Within r2SCAN+rVV10, Cs2RbLaCl6 (Fm-3m) is found to have a calculated lowest direct bandgap of 5.409 eV.
GeHf5N8 (F-43m) was studied in GGA-PBEsol, where its calculated lowest direct bandgap equals 0.759 eV.
ordered AlSe₀.₅S₀.₅ (P6̄m2) (under biaxial strain of +3% in the (0001) plane) was studied in HSE06@PBE, where its calculated lowest direct bandgap equals 2.528 eV.
orthorhombic GeS (+2% [001] uniaxial strain, lateral dimensions fixed) was studied in GW (G0W0 from PBE), where its calculated lowest direct bandgap equals 1.674 eV. Measurements on unstrained GeS (Pnma) find a smallest direct gap of 1.6 eV (single crystal, room-temperature absorption).
TaO2F (P4/mmm) (+1.5% uniaxial strain along [110], other dimensions held) was studied in GW (G0W0 from PBE), where its calculated lowest direct bandgap equals 3.798 eV. As measured, unstrained TaO2F (Pm-3m) has an optical gap of 4.1 eV (powder, diffuse reflectance).
zinc-blende InP (F-43m) (-0.5% biaxial strain in the (001) plane) was studied in PBE+D3, where its calculated lowest direct bandgap equals 0.642 eV. In experiments on unstrained InP (cubic (-43m), F-43m), the band gap is 1.35 eV.
Within rVV10, GaAlB₂N₄ (Pmm2) is found to have a calculated lowest direct bandgap of 2.393 eV.
InGa2AlO6 (Cm) was studied in r²SCAN, where its calculated lowest direct bandgap equals 2.721 eV.
Within PW91, cristobalite-type GeO₂ (P4₁2₁2) (under biaxial strain of -0.8% in the (110) plane) is found to have a calculated lowest direct bandgap of 3.470 eV. In experiments on unstrained GeO2 (rutile, P42/mnm), the band gap is 4.68 eV (10 K, optical absorption).
Within GGA-PBE, ordered Hf₀.₂₅Ti₀.₇₅O₂ (C222) (under biaxial strain of +3% in the (100) plane) is found to have a calculated lowest direct bandgap of 2.299 eV.
Within revPBE+D3, ordered Li₀.₅Na₀.₅Cl (R3̄m) (P = 9 GPa) is found to have a calculated lowest direct bandgap of 6.776 eV.
InGa₂PAs₂ (P3m1) (ε_[112̄0] = +2%, uniaxial) was studied in HSE (remark: doubtful: the step to a band edge, which was taken from another method's bands, may not hold here), where its calculated lowest direct bandgap equals 0.384 eV.
Within GGA-PBE, PdSb₂ (C2/c) (under biaxial strain of -3.6% in the (001) plane) (remark: doubtful: the gap is so narrow that the bands may be crossed or inverted) is found to have a calculated lowest direct bandgap of 0.033 eV.
Sn3Ge3N8 (R3) was studied in PBE0, where its calculated lowest direct bandgap equals 2.678 eV.
Within HSE, aktashite (Cu₆Hg₃As₄S₁₂) is found to have a calculated lowest direct bandgap of 1.181 eV.
Within HSE, SnSi5Ge6 (P3m1) is found to have a calculated lowest direct bandgap of 0.342 eV.
Within PBE0@PBE, Cd₃S₂Se (P3m1) (under biaxial strain of -2% in the (0001) plane) is found to have a calculated lowest direct bandgap of 2.183 eV.
romarchite (SnO) (under biaxial strain of +1.2% in the (001) plane) was studied in DFT-LDA, where its calculated lowest direct bandgap equals 1.845 eV. Experimentally, unstrained SnO (P4/nmm) has a smallest direct gap of 2.27 eV.
Within GW (G0W0 from PBE), alpha-GaN (under biaxial strain of +3.6% in the (112̄0) plane) is found to have a calculated lowest direct bandgap of 2.134 eV. Measurements on unstrained GaN (hexagonal, P63mc) find a band gap of 3.45 eV.
cubic perovskite CsCaF₃ was studied in r2SCAN0, where its calculated lowest direct bandgap equals 10.58 eV.
ordered Ga₀.₂Al₀.₈As (R3m) (under biaxial strain of +0.5% in the (112̄0) plane) was studied in DFT-LDA, where its calculated lowest direct bandgap equals 1.088 eV.
Within GGA-PBEsol, Pb2YNbO6 (Fm-3m) (on the lattice of Ba2YNbO6) is found to have a calculated lowest direct bandgap of 2.112 eV.
Within GGA-PBE, Cu₂Se (Pn3̄m) is found to have a calculated lowest direct bandgap of 1.494 eV. In the lab, Cu2Se (fluorite, Fm-3m) shows a band gap of 1.2 eV (300 K, direct, uncertain).
Within r²SCAN, Pb₂OF₂ (C2/m) is found to have a calculated lowest direct bandgap of 3.187 eV.
pyrite-type RuS₂ (under biaxial strain of -0.75% in the (001) plane) was studied in r²SCAN, where its calculated lowest direct bandgap equals 1.170 eV. Measurements on unstrained RuS2 (Pa-3) find a smallest direct gap of 1.85 eV.
Within optB88-vdW, AlB₃N₄ (Imm2) (P = 4 GPa) is found to have a calculated lowest direct bandgap of 2.757 eV.
Within GW (G0W0 from PBE), ordered Mg₀.₅Zn₀.₅O (P3m1) (under biaxial strain of +0.5% in the (0001) plane) is found to have a calculated lowest direct bandgap of 3.699 eV. In experiments on Mg0.5Zn0.5O (alloy, P63mc), the band gap is 4.5 eV (film).
ordered In₀.₅Ga₀.₅N (P4̄m2) was studied in GGA-PBEsol, where its calculated lowest direct bandgap equals 0.292 eV. Experiment gives In0.5Ga0.5N (alloy, wurtzite, P63mc) a band gap of 1.75 eV (film, 295 K, optical absorption).
β-BiI (C2/m) (under biaxial strain of +2.4% in the (100) plane) was studied in PBE+D3(BJ), where its calculated lowest direct bandgap equals 0.330 eV. Measurements on BiI (C2/m) find a band gap of 0.14 eV (ARPES on cleaved).
ordered AlAs₀.₅Sb₀.₅ (P3m1) (ε_[0001] = +1%, uniaxial) was studied in GGA-PBE, where its calculated lowest direct bandgap equals 0.247 eV.
ScAlO₃ (R3) (under biaxial strain of -1.5% in the (0001) plane) was studied in GGA-PBEsol, where its calculated lowest direct bandgap equals 4.531 eV.
Within GGA-PBE, wurtzite AlN (under biaxial strain of +2% in the (0001) plane) is found to have a calculated lowest direct bandgap of 3.614 eV. As measured, unstrained AlN (adamantine, P63mc) has a band gap of 6.2 eV (300 K).